{"formula": "CaAu4Sn", "sg": "F-43m", "xc": "DFT-PBEsol", "volume [Å³/atom]": 20.1}
{"formula": "hexagonal AuCoS₂", "sg": "P6₃/mmc", "xc": "DFT-r2SCAN", "volume [Å³/atom]": 16.8}
{"formula": "tetragonal Pd₁₂In₃Sn", "sg": "P4/mmm", "xc": "r2SCAN+rVV10", "volume [Å³/atom]": 15.8}
{"formula": "monoclinic Cd₂SO₄", "sg": "P2/c", "xc": "MACE-MPA-0+D3(BJ) (machine-learned potential)", "remark": "doubtful", "volume [Å³/atom]": 16.9}
{"formula": "RuCo3NiAg3", "sg": "P1", "case": "P1 order with 47% unlike pairs", "xc": "MACE-MPA-0 (machine-learned potential)", "volume [Å³/atom]": 14.0}
{"formula": "orthorhombic FeCo₄Pt₆Cu", "sg": "Pmm2", "xc": "DFT-PBEsol", "volume [Å³/atom]": 13.1}
{"formula": "HfSn4S8Se2", "sg": "C2/m", "case": "+3% biaxial strain in the (001) plane", "xc": "rev-vdW-DF2", "volume [Å³/atom]": 24.3}
{"formula": "cubic NbCo₂Pt", "sg": "Fm-3m", "xc": "TM", "volume [Å³/atom]": 13.4}
{"formula": "trigonal SrCuTeO₆", "sg": "P-31c", "case": "+0.8% biaxial strain in the (0001) plane", "xc": "DFT-r2SCAN", "volume [Å³/atom]": 13.7}
{"formula": "tetragonal B₂PAs", "sg": "I-42d", "xc": "Hartree-Fock", "volume [Å³/atom]": 12.8}
{"formula": "PbSi5Ge6", "sg": "C222", "xc": "PET-OMat-S (machine-learned potential)", "volume [Å³/atom]": 23.4}
{"formula": "tetragonal Mn₃CoFe₆Ni₆", "sg": "I4mm", "xc": "DFT-r2SCAN", "remark": "doubtful", "volume [Å³/atom]": 11.7}
{"formula": "monoclinic Si₂SO₃", "sg": "C2", "case": "C2 order with 38% unlike pairs", "xc": "DFT-r2SCAN", "volume [Å³/atom]": 16.0}
{"formula": "monoclinic Au₈Ag₃", "sg": "C2/m", "case": "+3% biaxial strain in the (001) plane", "xc": "EAM (force field)", "volume [Å³/atom]": 17.1}
{"formula": "rhombohedral Cu₂RhBr₆", "sg": "R-3", "xc": "r2SCAN+D3(BJ)", "volume [Å³/atom]": 23.7}
{"formula": "monoclinic HfNi₃Si₄", "sg": "Pm", "case": "-3% biaxial strain in the (010) plane", "xc": "DFT-PBEsol", "volume [Å³/atom]": 13.1}
{"formula": "monoclinic ordered Cu₂GeTe₀.₅S₀.₅Se₂", "sg": "Cm", "case": "-3% biaxial strain in the (010) plane", "xc": "PET-OMat-S (machine-learned potential)", "volume [Å³/atom]": 21.7}
{"formula": "trigonal RbCrVCl₆", "sg": "P-31c", "case": "+0.5% biaxial strain in the (0001) plane", "xc": "DFT-HSE06", "volume [Å³/atom]": 28.7}
{"formula": "trigonal Ti₄W₅", "sg": "P-3m1", "case": "-1% biaxial strain in the (10-10) plane", "xc": "DFT-r2SCAN", "volume [Å³/atom]": 15.8}
{"formula": "monoclinic YLuTi₂O₇", "sg": "C2", "xc": "MACE-MPA-0 (machine-learned potential)", "volume [Å³/atom]": 14.9}
{"formula": "triclinic ordered CuGaSe₀.₅Te₁.₅", "sg": "P1", "xc": "DFT-r2SCAN", "volume [Å³/atom]": 25.9}
{"formula": "triclinic PtSCl₂", "sg": "P-1", "xc": "rev-vdW-DF2", "volume [Å³/atom]": 22.5}
{"formula": "Ti2MnFeIr2Al2", "sg": "P-4m2", "xc": "DFT-PBEsol", "volume [Å³/atom]": 13.1}
{"formula": "hexagonal UHg₂", "sg": "P6/mmm", "case": "+1.2% biaxial strain in the (0001) plane", "xc": "MACE-MPA-0 (machine-learned potential)", "volume [Å³/atom]": 23.5, "expt.": "unstrained UHg2 (P6/mmm): volume = 23.00 Å³/atom (diffraction)"}